Calculations on ordered MgSe₀.₄Te₀.₆(100) in #12 (slab thickness = 4.6 Å) with PBE0@PBE yield a theoretical VBM–CBM gap of 2.95 eV.
With revTPSS, we obtain for Ge₃N₄ in #220 a theoretical VBM–CBM gap of 1.99 eV.
Measurements on bulk AlN (wurtzite, P63mc) find a band gap of 6.2 eV (300 K, direct). With r2SCAN+D4, we obtain for the (11-20) surface of wurtzite AlN in P63mc (7.8 Å film) a theoretical VBM–CBM gap of 3.32 eV.
With HSEsol, we obtain for a (11-20) film of As₂CdSi (ca. 8 Å thick, in the ordered crystal's own setting, outermost As sites occupied by Bi) a theoretical VBM–CBM gap of 0.68 eV.
With r2SCAN+D3(BJ)-ATM, we obtain for LiGeSi in R3m a theoretical VBM–CBM gap of 0.00 eV.
Calculations on TaSTe in R3m with LDA yield a theoretical VBM–CBM gap of 0.00 eV.
Experimentally, GeNb3 (Pm-3n) has a band gap of 0 eV (a metal, no gap). With r2SCAN+rVV10, we obtain for A15 GeNb₃ a theoretical VBM–CBM gap of 0.00 eV.
Calculations on a (110) film of AgCuNiSn (t ≈ 9 Å, outermost Sn atoms replaced with Sb) with r2SCAN+SOC yield a theoretical VBM–CBM gap of 0.00 eV.
Calculations on Al₂CTe(112̄0) in #160 (slab thickness = 7.2 Å) with HSE06 yield a theoretical VBM–CBM gap of 1.49 eV.
Measurements on Mg0.5Zn0.5O (alloy, P63mc) find a band gap of 4.5 eV (film). Calculations on ordered Mg₀.₅Zn₀.₅O in #123 with LDA yield a theoretical VBM–CBM gap of 1.60 eV.
Calculations on a sheet of InSSe₂Y in #160 (number of layers: 3) with GLLB-SC yield a theoretical VBM–CBM gap of 0.92 eV.
As measured, bulk GaAs (phase not stated) has a band gap of 1.4 eV (n+ layer, rounded value). Calculations on the (10-10) surface of wurtzite GaAs in P63mc (6.9 Å film) with HSE06@PBE yield a theoretical VBM–CBM gap of 1.70 eV.
Calculations on AgBiO₂ in #166 with HSE06 yield a theoretical VBM–CBM gap of 1.80 eV.
Calculations on a (010) film of ClKO₃ (approximately 11 Å thick) with HSE06 yield a theoretical VBM–CBM gap of 6.89 eV.
With PBE+D3(BJ), we obtain for the (010) surface of MgCdZn2O4 in Amm2 (4.0 Å film) a theoretical VBM–CBM gap of 0.00 eV.
With HSE06@PBE, we obtain for AlGa₂P₃(100) in #44 (slab thickness = 3.9 Å) a theoretical VBM–CBM gap of 2.79 eV.